Lattice constant c, by material and method

CsMnI3 (P63/mmc)
- measured: 6.958 Å (diffraction)
- measured: 6.95 Å (single crystal, X-ray diffraction)
- calculated, DFT-r2SCAN: 6.946 Å
- calculated, DFT-PBE: 6.964 Å

CeAsO4 (I41/a)
- measured: 11.754 Å (powder X-ray diffraction)
- calculated, DFT-PBEsol: 11.49 Å

Ba2Sb (I4/mmm)
- measured: 18.46 Å (La2Sb type, X-ray diffraction)
- calculated, DFT-PBE: 19.04 Å
- calculated, DFT-r2SCAN: 19.02 Å
- calculated, DFT-PBEsol: 18.77 Å

matlockite-type SrClF (P4/nmm)
- measured: 6.958 Å
- calculated, PBE0: 7.001 Å
- calculated, DFT-PBEsol: 6.916 Å
- calculated, DFT-r2SCAN: 6.981 Å
- calculated, DFT (LDA): 6.8 Å
- calculated, DFT-HSE06: 7.008 Å

EuNi5 (P6/mmm)
- measured: 3.948 Å (diffraction)
- measured: 3.965 Å (CaCu5 type)
- measured: 3.931 Å (diffraction)
- calculated, DFT-PBEsol: 3.889 Å

YbRu2Ge2 (I4/mmm)
- measured: 9.763 Å (CeAl2Ga2 type)
- measured: 9.757 Å (tetragonal ThCr2Si2 type, 300 K, X-ray powder diffraction)
- measured: 9.755 Å (single crystal, X-ray powder diffraction)
- calculated, DFT-PBEsol: 9.909 Å
- calculated, DFT-r2SCAN: 9.885 Å

MgAl2Ge2 (P-3m1)
- measured: 6.787 Å (X-ray powder diffraction)
- calculated, DFT-PBEsol: 6.712 Å
- calculated, DFT-r2SCAN: 6.77 Å

AlB2-type YB2 (P6/mmm)
- measured: 3.835 Å (AlB2 type)
- measured: 3.838 Å (AlB2 type)
- measured: 3.843 Å (hexagonal)
- measured: 3.846 Å (AlB2 type)
- calculated, DFT-PBE: 3.856 Å
- calculated, DFT-HSE06: 3.847 Å
- calculated, PBE0: 3.846 Å
- calculated, DFT-PBEsol: 3.821 Å
- calculated, DFT-r2SCAN: 3.864 Å

Mg3Pb3P2TeO14 (P321)
- measured: 5.216 Å (296 K, diffraction)
- calculated, DFT-HSE06: 5.221 Å
- calculated, DFT-r2SCAN: 5.218 Å

CuPS3 (P42/mnm)
- measured: 15.066 Å (X-ray diffraction)
- calculated, DFT-r2SCAN: 14.9 Å
- calculated, DFT-HSE06: 14.85 Å
- calculated, DFT-PBEsol: 14.8 Å

MoSi2-type FeAl2 (I4/mmm)
- measured: 8.496 Å (powder XRD)
- calculated, DFT-PBEsol: 8.478 Å
- calculated, DFT-r2SCAN: 8.472 Å

Cr2Se3 (R-3)
- measured: 17.38 Å (rhombohedral, NiAs-derived, hexagonal setting)
- calculated, DFT-PBEsol: 16.93 Å
- calculated, DFT (LDA): 16.55 Å